Calculated properties

| Formula | Symmetry | System | measured | Functional | Remark | Result |
|---|---|---|---|---|---|---|
| ordered W0.25Mo0.75Se2 | P-6m2 | - | - | rVV10 | - | crystallographic density Dx 7.153 g/cm³; ⟨dNN⟩ 2.570 Å; lattice parameter a 3.355 Å; lattice constant c 26.27 Å; avg. NN distance at the Se site (3 neighbors) 2.570 Å |
| CaZn2 | Imma | - | a = 4.591, b = 7.337, c = 7.667 Å (on the paper's own axes) | DFT (PBEsol) | - | crystallographic density Dx 4.703 g/cm³; ⟨dNN⟩ 2.752 Å; lattice parameter a 4.508 Å; unit-cell edge length b 7.238 Å; lattice constant c 7.395 Å; avg. NN distance at the Ca site (16 neighbors) 3.302 Å |
| ordered Sn0.5Si0.5O2 | I4_1md | - | - | DFT (PBEsol) | - | crystallographic density Dx 5.823 g/cm³; ⟨dNN⟩ 1.810 Å; lattice parameter a 6.381 Å; lattice constant c 5.905 Å; avg. NN distance at the Sn site (6 neighbors) 2.033 Å |
| TiV2 | Fd-3m | - | - | DFT (r2SCAN) | - | crystallographic density Dx 5.574 g/cm³; ⟨dNN⟩ 2.652 Å; lattice parameter a 7.093 Å; avg. NN distance at the Ti site (16 neighbors) 2.973 Å |
| cubic aluminum antimonide | - | +0.8% biaxial strain in the (001) plane | unstrained AlSb (cubic, F-43m): density = 4.26 g/cm³ (298 K) | DFT (PBEsol) | - | crystallographic density Dx 4.195 g/cm³; ⟨dNN⟩ 2.674 Å; shortest Al–neighbor distance in the first coordination shell 2.674 Å; largest Al–ligand distance in the first coordination shell 2.674 Å; out-of-plane strain ε⊥ for the (001) orientation -0.805 % |
| WSnS2Se2 | P-6m2 | - | - | PBE+D3(BJ) | - | crystallographic density Dx 6.981 g/cm³; ⟨dNN⟩ 2.569 Å; lattice parameter a 3.434 Å; lattice constant c 12.22 Å; avg. NN distance at the Sn site (6 neighbors) 2.570 Å |
| niobium arsenide | I4_1md | - | density = 7.93 g/cm³ (tetragonal), a = 3.45, c = 11.671 Å (single crystal, 295 K, single-crystal X-ray diffraction) | DFT (PBE) | - | crystallographic density Dx 7.843 g/cm³; ⟨dNN⟩ 2.633 Å; lattice parameter a 3.477 Å; lattice constant c 11.76 Å; avg. NN distance at the As site (6 neighbors) 2.638 Å |
| simple cubic tin | - | - | Sn (white tin, I41/amd): density = 7.28 g/cm³ (293 K) | DFT (PBEsol) | doubtful | crystallographic density Dx 7.059 g/cm³; ⟨dNN⟩ 3.034 Å; avg. NN distance at the Sn site (6 neighbors) 3.034 Å |
| MnRuAs | P-62m | - | a = 6.518, c = 3.619 Å | DFT (PBEsol) | - | crystallographic density Dx 8.973 g/cm³; ⟨dNN⟩ 2.493 Å; lattice parameter a 6.454 Å; lattice constant c 3.554 Å; avg. NN distance at the Mn site (15 neighbors) 2.934 Å |
| SrPbNb2O6 | P4/mmm | - | - | DFT (r2SCAN) | - | crystallographic density Dx 7.217 g/cm³; ⟨dNN⟩ 2.185 Å; lattice parameter a 4.043 Å; lattice constant c 8.118 Å; avg. NN distance at the Nb site (6 neighbors) 2.024 Å |
| cubic perovskite strontium ferrate(IV) | Pm-3m | spins alternating (110) planes | SrFeO3 (perovskite, Pm-3m): density = 5.488 g/cm³ (from unit-cell volume) | DFT (PBE) | - | crystallographic density Dx 5.510 g/cm³; ⟨dNN⟩ 2.091 Å |
| Ba2ZrTiO6 | Pmm2 | - | - | DFT (PBEsol) | - | crystallographic density Dx 6.113 g/cm³; ⟨dNN⟩ 2.139 Å; lattice parameter a 4.103 Å; unit-cell edge length b 8.110 Å; lattice constant c 4.162 Å; avg. NN distance at the Ba site (8 neighbors) 2.869 Å |
| ScHfFe4 | F-43m | -3% biaxial strain in the (110) plane | - | DFT (PBEsol) | - | crystallographic density Dx 9.538 g/cm³; ⟨dNN⟩ 2.494 Å; shortest Sc–neighbor distance in the first coordination shell 2.746 Å; largest Sc–ligand distance in the first coordination shell 2.979 Å; out-of-plane strain ε⊥ for the (110) orientation 2.580 % |
| beryllium sulphate | F-43m | - | BeSO4 (tetragonal, I-4): density = 2.443 g/cm³ | DFT (PBE) | - | crystallographic density Dx 1.937 g/cm³; ⟨dNN⟩ 1.490 Å; lattice parameter a 7.116 Å; avg. NN distance at the Be site (4 neighbors) 1.616 Å |
| CaHfAu8Sb4 | C2/m | - | - | DFT (PBE) | - | crystallographic density Dx 12.29 g/cm³; ⟨dNN⟩ 2.789 Å; lattice parameter a 14.71 Å; unit-cell edge length b 5.401 Å; lattice constant c 7.800 Å; lattice angle β of the conventional cell 95.52 ° |
| PbZnS2 | R3m | - | - | DFT (PBE) | - | crystallographic density Dx 5.239 g/cm³; ⟨dNN⟩ 2.525 Å; lattice parameter a 3.968 Å; lattice constant c 46.95 Å; avg. NN distance at the Zn site (4 neighbors) 2.399 Å |
| Zr3GeO8 | Pmmm | - | - | DFT (r2SCAN) | - | crystallographic density Dx 5.429 g/cm³; ⟨dNN⟩ 2.023 Å; lattice parameter a 3.174 Å; unit-cell edge length b 6.714 Å; lattice constant c 6.807 Å; avg. NN distance at the Zr site (6 neighbors) 2.088 Å |
| ordered SnS1.5Te0.5 | P3m1 | - | - | PBE+D3(BJ) | - | crystallographic density Dx 5.405 g/cm³; ⟨dNN⟩ 2.721 Å; lattice parameter a 3.573 Å; lattice constant c 12.82 Å; average distance from the Sn site to the atoms in its nearest-neighbour shell 2.620 Å |
| WVS2Se2 | P-6m2 | - | - | PBE+D3(BJ) | - | crystallographic density Dx 6.920 g/cm³; ⟨dNN⟩ 2.440 Å; lattice parameter a 3.207 Å; lattice constant c 12.31 Å; avg. NN distance at the V site (6 neighbors) 2.461 Å |
| TiSi3O8 | R-3m | R-3m order with 50% unlike pairs | - | DFT (PBEsol) | - | crystallographic density Dx 1.918 g/cm³; ⟨dNN⟩ 1.630 Å; lattice parameter a 5.381 Å; lattice constant c 53.89 Å |
| L12 lanthanum tristannide | Pm-3m | - | a = 4.774 Å (quoted from Gambino et al.) | DFT (PBEsol) | - | crystallographic density Dx 7.766 g/cm³; ⟨dNN⟩ 3.345 Å; lattice parameter a 4.730 Å; avg. NN distance at the La site (12 neighbors) 3.345 Å |
| WSi | Cmmm | - | - | DFT (PBEsol) | - | crystallographic density Dx 12.35 g/cm³; ⟨dNN⟩ 2.537 Å; lattice parameter a 3.226 Å; unit-cell edge length b 4.510 Å; lattice constant c 3.917 Å; avg. NN distance at the W site (12 neighbors) 2.765 Å |
| TiVGe2 | R-3m | - | - | DFT (r2SCAN) | - | crystallographic density Dx 6.177 g/cm³; ⟨dNN⟩ 2.523 Å; lattice parameter a 3.577 Å; lattice constant c 17.76 Å; avg. NN distance at the Ge site (6 neighbors) 2.541 Å |
| germanium carbide | P6_3/mmc | - | - | r²SCAN+D3(BJ) | - | crystallographic density Dx 6.793 g/cm³; ⟨dNN⟩ 2.180 Å; lattice parameter a 3.043 Å; lattice constant c 5.162 Å; closest interatomic contact involving germanium 2.180 Å |